Calculated properties

Within DFT (r2SCAN), VMoAl3Si [Pc] is found to have a mean atomic volume of 14.7 Å^3/atom.
Within r²SCAN+rVV10, orthorhombic Hg$_2$InSr [Cmcm, #63] is found to have a mean atomic volume of 26.4 Å^3/atom.
Nd4O5Se [P-3m1] was studied in DFT (r2SCAN), where its mean atomic volume equals 17.4 Å^3/atom.
Within DFT (r2SCAN), beta-K2SO4-type thallium(I) selenate is found to have a mean atomic volume of 18.9 Å^3/atom. In the lab, it shows a volume of 18.84 Å³/atom (291 K, diffraction).
tetragonal AlPt$_8$ [I4/mmm, #139] was studied in DFT (r2SCAN), where its mean atomic volume equals 15.0 Å^3/atom.
Within DFT (r2SCAN), La4C9 [I-43d] is found to have a mean atomic volume of 15.8 Å^3/atom.
triclinic GaNb$_2$O$_5$ [P$\bar{1}$, #2] was studied in DFT (r2SCAN), where its mean atomic volume equals 16.7 Å^3/atom.
Within hybrid DFT (HSE06), monoclinic GeHf$_2$O$_5$ [P2$_1$/c, #14] is found to have a mean atomic volume of 12.8 Å^3/atom.
Within DFT (r2SCAN), Zn3TeO6 [Ia-3] is found to have a mean atomic volume of 11.1 Å^3/atom. Experiment gives Zn3TeO6 (C2/c) a volume of 11.32 Å³/atom (293 K, diffraction).
Ca3LaGdTh3Br24 [#6] was studied in r²SCAN+rVV10, where its mean atomic volume equals 29.5 Å^3/atom.
Within DFT (r2SCAN), hexagonal O$_6$ScZr$_5$ [P$\bar{6}$2m, #189] is found to have a mean atomic volume of 12.8 Å^3/atom.
Within DFT (r2SCAN), monoclinic In$_5$NaRh$_6$ [C2/m, #12] is found to have a mean atomic volume of 16.4 Å^3/atom.
Within r²SCAN+U, hexagonal SrNiO$_3$ (strontium nickelate) [P6$_3$22, #182] is found to have a mean atomic volume of 13.7 Å^3/atom.
Within DFT (r2SCAN), tetragonal Be$_4$CdH$_{16}$Mg$_3$ [P$\bar{4}$, #81] is found to have a mean atomic volume of 10.8 Å^3/atom.
Within r²SCAN+rVV10, trigonal Al$_2$CsHf$_4$N$_3$ [P$\bar{3}$, #147] is found to have a mean atomic volume of 24.1 Å^3/atom.
hexagonal Sn$_4$Zr$_5$ [P6$_3$/mcm, #193] was studied in DFT (LDA), where its mean atomic volume equals 21.1 Å^3/atom.
Within DFT (r2SCAN), hexagonal N$_2$OSc$_3$ [P6$_3$/mmc, #194] is found to have a mean atomic volume of 11.4 Å^3/atom.
Within DFT (r2SCAN), Bi5Nb2O12 [C2/m] is found to have a mean atomic volume of 14.9 Å^3/atom.
Within DFT (r2SCAN), Ga2Si2O7 [C2/m] is found to have a mean atomic volume of 10.4 Å^3/atom.
Within hybrid DFT (HSE06), NiAs-type MgTe [P63/mmc] is found to have a mean atomic volume of 26.1 Å^3/atom. Measurements on MgTe (P63mc) find a volume of 33.00 Å³/atom (diffraction).
trigonal IrNNa$_2$ [P3$_1$21, #152] was studied in DFT (r2SCAN), where its mean atomic volume equals 17.5 Å^3/atom.
orthorhombic As$_2$K$_3$Mg$_3$Sb [Cmme, #67] was studied in r²SCAN+rVV10, where its mean atomic volume equals 28.1 Å^3/atom.
Within DFT (r2SCAN), Ca3YSc8O16 [Pm] is found to have a mean atomic volume of 11.7 Å^3/atom.
Within DFT (r2SCAN), tetragonal BiFe$_9$Hg$_4$Ni$_{16}$ [P4/mmm, #123] is found to have a mean atomic volume of 14.0 Å^3/atom.
rhombohedral InS$_3$Si [R$\bar{3}$, #148] was studied in r²SCAN+rVV10, where its mean atomic volume equals 21.7 Å^3/atom.
Within r²SCAN+U, Y8WMo7O24 [P1] is found to have a mean atomic volume of 12.4 Å^3/atom.
monoclinic CuLiO$_2$ [P2$_1$/c, #14] was studied in r²SCAN+U, where its mean atomic volume equals 9.1 Å^3/atom.
tetragonal Al$_{44}$GaSi$_{14}$Th [P4/m, #83] was studied in DFT (r2SCAN), where its mean atomic volume equals 15.8 Å^3/atom.
Within r²SCAN+rVV10, monoclinic Mg$_3$Sc$_8$Se$_{16}$Zn [P2/m, #10] is found to have a mean atomic volume of 22.7 Å^3/atom.
cubic AsCo$_2$Sc [Fm$\bar{3}$m, #225] was studied in DFT (r2SCAN), where its mean atomic volume equals 13.1 Å^3/atom.
rhombohedral Co$_5$Ni$_{10}$O$_{16}$ [R$\bar{3}$m, #166] was studied in r²SCAN+U, where its mean atomic volume equals 9.4 Å^3/atom.
tetragonal Al$_2$GaHf [P4/mmm, #123] was studied in DFT (r2SCAN), where its mean atomic volume equals 16.6 Å^3/atom.